First-principles data

Formula	Space group	System	Method	Theoretical electronic band gap [eV]	measured
rhombohedral IrCo₂Ag	R3̄m	(112̄0)-oriented surface, 5.3 Å thick film	DFT (r2SCAN)	0.00	-
monoclinic CuInSeS	Cc	-	hybrid DFT (HSE06)	1.07	CuInSeS (I-42d): band gap 1.25 eV (powder, diffuse reflectance)
monoclinic KNO₂	P2₁/c	(001)-oriented surface, 16.8 Å thick film	DFT-PBEsol	2.41	-
InGaSb2	Pmc21	(010) surface, 7.7 Å film	MS2	0.54	bulk Ga0.5In0.5Sb (alloy, F-43m): band gap 0.43 eV
monoclinic GeBiSbSe₄	Pm	-	hybrid DFT (HSE06)	0.40	-
tetragonal BaFe₂Si₂	I4/mmm	(101)-oriented surface, 15.2 Å thick film	SOGGA	0.00	-
rhombohedral ScHfP₂	R3̄m	(101̄0)-oriented surface, 4.2 Å thick film	hybrid DFT (HSE06)	0.00	-
Ir4RhCu2	Immm	-	hybrid DFT (HSE06)	0.00	-